DFT results

cubic Na₃PSe₄ in I4̄3m, #217 by DFT-LDA → bulk modulus B 28 GPa
CsCl-type MnRh by DFT (PBE) → bulk modulus B 184 GPa
AuCdGe₈ in Cmmm, #65 by PET-OMat-S (machine-learned potential) → bulk modulus B 57 GPa
SbScSe₂Te in R3m, #160 by PBE+D3(BJ) → bulk modulus B 38 GPa
Cr₂Si₂Th in I4/mmm, #139 by PET-OMat-S (machine-learned potential) → bulk modulus B 126 GPa
FePd₃ in Pmmm, #47 by DFT (PBEsol) → bulk modulus B 200 GPa; vs measured: FePd3 (atomically ordered cubic (Cu3Au type), Pm-3m): bulk modulus = 188 GPa (single crystal, high-pressure single-crystal neutron diffraction)
AgHfSn in P6̄2m, #189 by DFT (PBEsol) → bulk modulus B 117 GPa
Ac₄Ge₂HgMg in R3̄m, #166 by PET-OMat-S (machine-learned potential) → bulk modulus B 42 GPa
NiSi2 in Fm-3m by SevenNet-l3i5 (machine-learned potential) → bulk modulus B 155 GPa
L12 Pd₃Pt by PET-OMat-S (machine-learned potential) → bulk modulus B 181 GPa
alpha-CsI₃Pb in Pm3̄m, #221 by DFT (PBEsol) → bulk modulus B 17 GPa; vs measured: CsI3Pb (Pnma): bulk modulus = 14 GPa (powder, synchrotron XRD in a diamond anvil cell)
S in P3121 by PBE+D3(BJ) → bulk modulus B 16 GPa; vs measured: S (orthorhombic, Fddd): bulk modulus = 7.7 GPa
BaO₆SrZr₂ in I4̄2m, #121 by rigid-ion Morse (force field) → bulk modulus B 158 GPa
AlGa₂Sb₃ in Imm2, #44 by MACE-MPA-0 (machine-learned potential) → bulk modulus B 51 GPa
HfNTa in P4/nmm, #129 by MACE-MPA-0 (machine-learned potential) → bulk modulus B 195 GPa
cubic TeZn by PBE+D3(BJ) → bulk modulus B 49 GPa; vs measured: bulk modulus = 50.9 GPa
Co₃GeSi₂W₃ in P6̄2m, #189 by SevenNet-0 (machine-learned potential) → bulk modulus B 234 GPa
zinc-blende Si₀.₅Ge₀.₅ by DFT (PBE) → bulk modulus B 75 GPa
O₇RuSr₃Zr in I4mm, #107 by SevenNet-0 (machine-learned potential) → bulk modulus B 125 GPa
half-Heusler FeSbTa by SevenNet-l3i5 (machine-learned potential) → bulk modulus B 179 GPa
InO₇ScSi₂ in C2/m, #12 by SevenNet-0 (machine-learned potential) → bulk modulus B 150 GPa
tetragonal O₂Zr by r2SCAN meta-GGA → bulk modulus B 194 GPa; vs measured: O2Zr (O2Zr type, 7-coordinated, P21/c): bulk modulus = 210 GPa
ordered MgS₀.₅Se₀.₅ in P4̄m2, #115 by AM05 → bulk modulus B 52 GPa
ordered PtAs₁.₇₅Sb₀.₂₅ in R3, #146 by MACE-MPA-0 (machine-learned potential) → bulk modulus B 129 GPa